Q: What does r²SCAN+rVV10 give for rhombohedral Na1 Sb1 Te2 (#166)?
A: The static k value is 65.

Task: estimate the r²SCAN result for tetragonal Nb1 O8 Rb3 (#121).
Answer: ε_inf 2.67, wavenumber of the lowest optical phonon at the Γ point 42 cm⁻¹, highest optical phonon frequency for q → 0 including the nonanalytic term 910 cm⁻¹ and mean polar phonon frequency 62 cm⁻¹

Q: What does r²SCAN give for hexagonal Au1 Ga1 Na2 (#194)?
A: The calculated density is 5.91 g/cm3, the signed distance to the hull of all other phases (positive above) is 14 meV per atom, the cohesive energy is 2.39 eV/atom and the total DOS at the Fermi energy is 0.44 per eV per atom.

Q: What does r²SCAN give for filled skutterudite CaOs4Sb12?
A: The E_f is -0.2 eV/atom.

Q: What does r²SCAN give for CrB-type NbB?
A: The hyperbolic bandwidth is 0.00 eV, the CIELAB chroma is 8, the perceptual lightness L* is 77, the red–green coordinate a* is 2, the b* component in CIE L*a*b* color space is 8 and the smallest principal value of ħω_p is 4.19 eV.

Task: estimate the r²SCAN result for NaHF2 (Pnnm).
Answer: V/N 11 A^3/atom
Measurements on NaHF2 (R-3m) find a volume of 11.98 Å³/atom (diffraction).

Task: estimate the r²SCAN result for tetragonal Ge1 O4 Ti1 (#119).
Answer: net spin moment 0.0 μB per atom

Q: What does r²SCAN give for tetragonal La1 Ru2 Si2 (#139)?
A: The ρel-ph (T = 300 K, lowest-resistivity direction) is 10.09 μΩ cm, the ratio of the largest to the smallest principal resistivity is 2.46, the r2SCAN electron-phonon resistivity at 77 K in the Ziman approximation is 2.39 μΩ cm, the phonon-limited temperature coefficient of resistivity α (r2SCAN, 300 K) is 0.38 % per K, the electron transport lifetime τtr at 300 K (Drude model, r2SCAN) is 16.7 fs and the Drude plasma frequency calculated with r2SCAN is 4.19 eV.

Task: estimate the r²SCAN+rVV10 result for monoclinic I3 Li1 Na1 (#12).
Answer: net spin moment 0.0 μB per atom

Task: estimate the r²SCAN+rVV10 result for trigonal B2 O6 Te1 (#147).
Answer: E_f -1.8 eV/atom

Task: estimate the an independent-particle absorption spectrum (r²SCAN, shifted to HSE06's gap) result for TlAu(CN)4 (C2/m) (gap: HSE06, wavelength: 589, thickness: 500) (remark: on HSE06's gap).
Answer: α(589 nm) 0.00 per μm, photovoltaic efficiency limit for an absorber thickness of 500 nm 0.0 %, index of refraction n for 589 nm light 1.79, birefringence at a wavelength of 589 nm 0.316 and V-number 30.1

Q: What does r²SCAN give for rhombohedral ordered Ta0.5Nb0.5C (#166)?
A: The E_f is -0.7 eV/atom.

Task: estimate the r²SCAN+U result for rhombohedral Ca1 Cr1 F6 (#148).
Answer: calculated density 3.00 g/cm3 and signed distance to the hull of all other phases (positive above) -20 meV per atom

Task: estimate the r²SCAN result for orthorhombic Ga1 P1 Si2 (#25).
Answer: larger of the average electron and hole effective masses 0.39 m_0

Q: What does isotropic Eliashberg theory in PBEsol give for tetragonal Hf1 Se1 Ta1 (#129)?
A: The superconducting Tc within the isotropic approximation to Eliashberg theory is 0.8 K.

Task: estimate the phonons alone in PBEsol, at 300 K result for Mg2PdAg (Fm-3m).
Answer: electron mean free path at 300 K 22.1 nm